Computed values

Crystal	Space group	Case	lab value	Functional	Remark	Result
tetragonal ordered Sc$_{0.5}$In$_{0.5}$N	P4/mmm, tetragonal	-	-	PET-OMAD-S (machine-learned potential)	-	shear modulus (Hill average) 116.5 GPa; Young's modulus (Hill average) 288.0 GPa; highest zone-centre vibration of the computed cell 523.7 cm⁻¹; energy of mixing from ScN and InN in the Fm-3m structure 81.38 meV/atom; Poisson's ratio (Hill average) 0.236; longitudinal speed of sound in a polycrystal 7.178 km/s
rock-salt CaSe	Fm-3m	+3% uniaxial strain along [001], other dimensions held	-	MACE-MPA-0+D3(BJ) (machine-learned potential)	-	energy relative to the unstrained cell 7.818 meV/atom; uniaxial stress, positive in tension 3.057 GPa
tetragonal ordered Hf$_{0.5}$Zr$_{0.5}$N	P4/mmm, tetragonal	-	-	LAK	doubtful: it includes the strain energy of another functional's geometry	energy of mixing from ZrN and HfN in the Fm-3m structure 4.284 meV/atom
tetragonal Pd$_{2}$CaAs$_{2}$	I4/mmm, tetragonal	-	band gap 0 eV (ThCr2Si2 type, collapsed tetragonal, a metal, no gap)	LAK	-	theoretical band gap 0.00 eV
rhombohedral GaBAsSb	R3m, rhombohedral	+2.4% (0001) biaxial strain	-	DFT (PBEsol)	-	transverse speed of sound in a polycrystal 3.169 km/s; elastic Debye temperature 376.6 K
trigonal Bi$_{2}$SrO$_{6}$	P$\bar{3}$1m, trigonal	at the lattice parameters of SrSb$_{2}$O$_{6}$	-	DFT (PBE)	-	theoretical smallest direct gap 2.159 eV
AgCd	Pm-3m	at 1.5 GPa	-	WC	-	density of states within about 0.2 eV of the Fermi level 0.247 states/eV per atom; mean Fermi velocity 14.65 10⁵ m/s
h-ScN	P6$_{3}$/mmc, hexagonal	-	ScN (cubic, Fm-3m): thermal conductivity 27.9 W/(m K)	DFT (PBEsol)	-	lowest optical phonon at the zone centre (negative if imaginary) 240.1 cm⁻¹; mean lattice thermal conductivity at 300 K 74.21 W/(m K); lattice thermal conductivity across the c axis at 300 K 50.86 W/(m K); lattice thermal conductivity along the c axis at 300 K 120.9 W/(m K); mean lattice thermal conductivity at 300 K with a single isotope of each element 74.23 W/(m K)
cubic Sc$_{3}$LaAs$_{4}$	Pm$\bar{3}$m, cubic	-	-	DFT-LDA	-	theoretical band gap 0.00 eV
cubic SnCr$_{3}$	Pm$\bar{3}$n, cubic	-	-	PET-OMAD-S (machine-learned potential)	-	bulk modulus 213 GPa
cubic YB$_{6}$	Pm$\bar{3}$m, cubic	at 7.5 gigapascals	-	r2SCAN meta-GGA	-	density of states within about 0.2 eV of the Fermi level 0.113 states/eV per atom
fcc Au	-	-	volume 16.88 Å³/atom (293 K, diffraction)	DFT-LDA	-	volume 16.9 Å³/atom
MgZnO2	R-3m	+3% biaxial strain in the (0001) plane	-	PBEsol on HSE06 bands+SOC	-	electron mobility at 300 K (mean over directions) 228.1 cm²/(V s); electron mobility at 300 K (in the strained plane, on average) 223.1 cm²/(V s); electron mobility at 300 K (normal to the strained plane) 237.9 cm²/(V s)
AuCu3-type In$_{3}$Sc	-	-	volume 22.18 Å³/atom (diffraction)	PET-OMAD-S (machine-learned potential)	-	volume 22.0 Å³/atom
loellingite FeAs$_{2}$	-	+1.5% [100] uniaxial strain	-	DFT (PBEsol)	-	energy relative to the unstrained cell 2.838 meV/atom; uniaxial stress, positive in tension 4.170 GPa
orthorhombic TiW$_{2}$Ta	Pmmm, orthorhombic	-	-	DFT (PBEsol)	-	volume 16.1 Å³/atom